At the r2SCAN+SOC level, Al2YbGe2 in P-3m1, no. 164 shows a density of states N(E) averaged over approximately EF ± 0.2 eV of 2.908 states/eV per atom.

At the DFT-PBEsol level, AgRuSc4 in P4/mmm, no. 123 shows a density of states N(E) averaged over approximately EF ± 0.4 eV of 1.223 states/eV per atom.

At the DFT-PBEsol level, PdSr3Ba2 in Immm, no. 71 shows a mean atomic volume of 47.3 Å³ per atom.

According to DFT-PBEsol, the point defect Cd_Hg^0 (next to 4 S) in Hg2Cd5S6Se in Imm2, no. 44 (28-atom supercell, referenced to the pure elements) has a ΔEf of -0.88 eV.

At the optPBE-vdW level, the point defect Mn_Fe in D019 GaFe3 (on 1 of 18 sublattice sites) shows a largest local magnetic moment (spin contribution) of 2.749 μB.

According to PET-MAD-S 1.6 (machine-learned potential), Cd5SSe3Te in R3m, no. 160 has a lowest zone-centre optic mode frequency (negative when imaginary) of 23.93 cm⁻¹.

At the DFT-PBEsol level, GaCsCl3 in P-1, no. 2 shows a mean atomic volume of 34.0 Å³ per atom.

According to PET-MAD-S 1.6 (machine-learned potential), Ga2RuCa in R-3m, no. 166 has a lowest zone-centre optic mode frequency (negative when imaginary) of 109.3 cm⁻¹.

At the r2SCAN+rVV10 level, Mn substituting for V in VTa4NbC6 in P3m1 (1 in 4) shows a density of states N(E) averaged over approximately EF ± 0.4 eV of 0.343 states/eV per atom, a near-EF spin polarization of 7.24 %, a cell spin magnetic moment of 4.848 μB and a largest local magnetic moment (spin contribution) of 2.840 μB.

At the MACE-MPA-0 (machine-learned potential) level, Ti2Pd2AlSb in I-42d shows a lowest zone-centre optic mode frequency (negative when imaginary) of 92.58 cm⁻¹.

At the vdW-DF3-opt2 level, In5Ga2As7 in Cm shows a calculated HOMO-LUMO energy gap ΔEHL of 0.000 eV.

According to PET-MAD-S 1.6 (machine-learned potential), Pt2AgGa2 in P4/mbm has a mean atomic volume of 15.8 Å³ per atom.

At the DFT-PBEsol level, the (001) surface of CuWO4 in P21/c (5.3 Å film) (remark: not the ground state) shows an E_vac − E_VBM of 6.99 eV.

According to r2SCAN+SOC, Al3Pd2PtZr3 (10-10) in P-62m, no. 189 (11.9 Å thick layer) has a surface energy per unit area of 1.97 J/m^2.

At the DFT (r2SCAN) level, Cd substituting for Hf (4-fold site) in Hf3Si2 in P4/mbm (16.7% Cd) shows a density of states N(E) averaged over approximately EF ± 0.4 eV of 0.383 states/eV per atom.

At the DFT (LDA) level, the point defect Sb_i^0 in AuPt12Sb3 in P4/mmm, no. 123 (32 atoms/cell) (remark: doubtful: the cell's symmetry or starting geometry may have kept it from a lower structure) shows a density of states N(E) averaged over approximately EF ± 0.4 eV of 0.659 states/eV per atom.

According to OFR2, the point defect Sb_Ge in TaYGe in P4/nmm, no. 129 (on 1 of 8 sublattice sites) has a density of states N(E) averaged over approximately EF ± 0.4 eV of 0.730 states/eV per atom.

At the hybrid DFT (HSE06) level, a sheet of CoAlCl6 shows an E_vac − E_VBM of 8.56 eV.

According to DFT-PBEsol, Pt2CoFeO6 in Cmmm, no. 65 has a total magnetic moment per atom of 0.50 Bohr magnetons per atom.

At the r2SCAN+D3(BJ)-ATM level, SnCdAsSb (0 1 0) in Cc, no. 9 (13.4 Å thick layer) shows a surface energy per unit area of 0.58 J/m^2.

According to r2SCAN+rVV10, Sr2AsCl in R-3m, no. 166 has a calculated largest gap near EF of 1.571 eV and a calculated HOMO-LUMO energy gap ΔEHL of 1.571 eV.

According to HISS, Ni3Pd4TiGe4 (0 0 1) in P-42m, no. 111 (6.4 Å thick layer) has a density of states N(E) averaged over approximately EF ± 0.2 eV of 0.277 states/eV per atom, a near-EF spin polarization of -26.85 % and a largest local magnetic moment (spin contribution) of 0.685 μB.

According to DFT (r2SCAN), VCa6O8 in Fm-3m, no. 225 has a density of states N(E) averaged over approximately EF ± 0.4 eV of 0.271 states/eV per atom, a near-EF spin polarization of 100 % and a largest local magnetic moment (spin contribution) of 1.012 μB.

According to MACE-MPA-0 (machine-learned potential), In3Pd2Mg2 (1 0 0) in C2/m, no. 12 (4.6 Å thick layer) has a surface energy per unit area of 0.79 J/m^2.

At the mBEEF level, the point defect Vac_Cd^0 (next to 4 Te) in Cd6STe5 in C222, no. 21 (24-atom supercell, referenced to the pure elements) (remark: doubtful: it includes the strain energy of another functional's geometry) shows a ΔEf of 2.98 eV.

According to hybrid DFT (HSE06), Zn4Cu5Ag (1 0 1) in P4/mmm, no. 123 (8.6 Å thick layer) (remark: doubtful: it includes the strain energy of another functional's geometry) has a surface energy per unit area of 1.33 J/m^2.

According to DFT (LDA), BaMg2AgGa in I4mm has a density of states N(E) averaged over approximately EF ± 0.4 eV of 0.671 states/eV per atom.

At the DFT (LDA) level, a sheet of α-SnSe in Pnma (1 layer) shows an EA of 3.73 eV. In experiments on SnSe (orthorhombic (GeS-type, Pnma)), the electron affinity is 4.03 eV ((100) face, photoemission plus optical absorption).

At the SevenNet-0 (machine-learned potential) level, the point defect Ar_i^0 in Zr2CuNaF11 in P-1, no. 2 (30-atom supercell, referenced to the pure elements) shows a ΔEf of 0.46 eV.

According to DFT-PBEsol, the point defect Mn_Sn in ilmenite zinc metastannate (on 1 of 8 sublattice sites) has a substitutional energy of -0.03 eV.

At the DFT-PBEsol level, HgRbBr3 (0 0 1) in C2/m, no. 12 (15.3 Å thick layer) shows a calculated E_gap of 2.32 eV.

According to hybrid DFT (HSE06), the point defect Sn_Sc in BiScMg2O6 in R3, no. 146 (on 1 of 7 sublattice sites) (remark: doubtful: it includes the strain energy of another functional's geometry) has a substitutional energy of 5.81 eV.